Computed values

[DFT-HSE06] wurtz-stannite Cu2ZnSiS4, point defect Ga_{Zn}, 1 in 4: calculated width of the largest electronic gap close to E_F = 1.039 eV, calculated HOMO-LUMO gap = 0.598 eV, net spin magnetization integrated over the cell = 1 Bohr magnetons, largest atomic spin magnetic moment = 0.259 Bohr magnetons [measured: undoped Cu2ZnSiS4 (orthorhombic, wurtzite-derived, Pmn21): band gap = 3.04 eV]
[GW (G₀W₀@HSE06)] Ge1 Mg1 O6 Sn2 [No. 146], point defect Ga_{Sn} (site 2 of 2), 1 in 8 (remark: doubtful): calculated width of the largest electronic gap close to E_F = 2.088 eV
[vdW-DF3-opt2] In6 S1 Se5 [No. 156], point defect Ga_{In} (site 2 of 6), 1 in 18: calculated width of the largest electronic gap close to E_F = 0.297 eV, calculated HOMO-LUMO gap = 0.297 eV
[r2SCAN+rVV10] Ge1 Se2 [No. 122], point defect Cr_{Ge}, 1 in 10: calculated width of the largest electronic gap close to E_F = 0.709 eV, calculated HOMO-LUMO gap = 0.709 eV [measured: undoped Ge1 Se2 (P21/c): band gap = 2.74 eV (at an unstated temperature)]
[HISS] Ga3 In3 N8 Sc2 [No. 8], neutral point defect Vac_{In} (site 2 of 3), 32-atom cell: calculated width of the largest electronic gap close to E_F = 1.958 eV, calculated HOMO-LUMO gap = 1.958 eV, net spin magnetization integrated over the cell = 3 Bohr magnetons, largest atomic spin magnetic moment = 0.748 Bohr magnetons
[RS-DDH] Cl6 In2 Na1 Sc1 [No. 146]: calculated width of the largest electronic gap close to E_F = 5.045 eV, calculated HOMO-LUMO gap = 5.045 eV
[DFT-PBEsol] Ag1 S4 Y1 Zr1 [No. 74]: calculated width of the largest electronic gap close to E_F = 0.391 eV, calculated HOMO-LUMO gap = 0.391 eV
[LAK] ordered Ge1.5Si1.5N4 [No. 174]: calculated width of the largest electronic gap close to E_F = 4.213 eV, calculated HOMO-LUMO gap = 4.213 eV